Calculated properties

GeO4Si in No. 4, neutral O vacancy (site 1 of 4), 24-atom cell, chemical potentials of the pure elements by PBEsol => formation energy 3.95 eV
α-germanium(IV) nitride by PBE+D3(BJ) (remark: doubtful: it includes the strain energy of another functional's geometry) => formation energy -0.11 eV/atom; vs experiment: Ge3N4 (phase not stated): formation enthalpy = -15.1 kcal/mol, or -0.0935 eV/atom (298 K)
S4SnTa in No. 164 by LDA => density of states within about 0.4 eV of the Fermi level 0.294 states/eV per atom
AuBiCuSn in No. 156, neutral Sn-on-Cu antisite, periodic cell with 36 atoms by PBE => mean outward shift of the defect site's first shell of neighbours 0.177 Å, largest shift of a host atom 0.216 Å
CGaMo2 MAX phase in No. 194 by PBE => density of states within about 0.4 eV of the Fermi level 0.574 states/eV per atom
gallium antimonide (GaSb), (110)-cut slab, thickness ≈ 9 Å, N substituted for the outermost Sb by r2SCAN => work function 4.95 eV
LuTlSe2 in R-3m by r2SCAN => lattice constant a 4.083 Å, lattice constant c 23.28 Å; vs experiment: a = 4.066, c = 23.177 Å (powder XRD)
F2H2K2Mg in No. 139, (001) surface, 6.6-Å-thick slab by PBEsol => calculated smallest direct gap 3.821 eV
ruthenium metal (Ru), (10-10)-cut slab, film thickness ~9 Å by PBE => density of states within about 0.2 eV of the Fermi level 1.249 states/eV per atom
γ-TiCu in P4/nmm, (100) surface, 10.9 Å film by PET-MAD-S 1.6 (machine-learned potential) => surface energy 2.33 J/m2
HfSSe in No. 10, 2D sheet, 2-layer-thick film by PBE0@PBE => ionization energy 6.55 eV
MoS3SeW in No. 8, 2D sheet, 3-layer-thick film by HSE06@PBE => calculated band gap 1.08 eV
S2Se4Sn3 in No. 8 by LDA => volume 23.6 Å³/atom
zirconium dioxide (ZrO2) in No. 137, (100) surface, 9.1-Å-thick slab by r2SCAN => calculated smallest direct gap 3.512 eV; vs experiment: ZrO2 (tetragonal, P42/nmc): smallest direct gap = 5.87 eV (film, nanostructure, 5 nm layers in Al2O3 nanolaminate, Al2O3 absorption subtracted, optical transmission and reflection)
HZO (HfZrO4) in No. 7, neutral Hf-on-Zr antisite, periodic cell with 24 atoms by HSE06@PBE => calculated widest gap near the Fermi level 5.786 eV, calculated gap between filled and empty levels 5.786 eV
AgAl3Cu4Pt2 in No. 8 by PBE => density of states within about 0.2 eV of the Fermi level 0.393 states/eV per atom